Computed values

HSE06+D3 run on aluminium monoselenide (space group R-3m, #166) finished: calculated E_g^dir = 2.974 eV
LDA run on GeSnO4 (space group Cmmm, #65) finished: calculated E_g^dir = 1.225 eV
LAK run on TlCu3O2 (space group P-3m1) finished: calculated E_g^dir = 1.306 eV
LC-ωPBE run on CaHgCl2 (space group R-3m, #166), +3.38% shear strain between [0001] and [11-20] finished: calculated E_g^dir = 8.135 eV
vdW-DF-C09 run on GaAlN2 (space group Pmmn, #59) finished: calculated E_g^dir = 2.175 eV
HSE06 run on half-Heusler ZrIrSb, -1.2% biaxial strain in the (001) plane finished: calculated E_g^dir = 2.526 eV [lab value: unstrained ZrIrSb (F-43m): smallest direct gap 1.9 eV (powder, diffuse reflectance)]
DD-r2SCANH run on CsCl2 (space group C2/m, #12) finished: calculated E_g^dir = 5.099 eV
BEEF-vdW run on beryllium dihydride (space group I-42d, #122), -3.6% uniaxial strain along [100] finished: calculated E_g^dir = 6.413 eV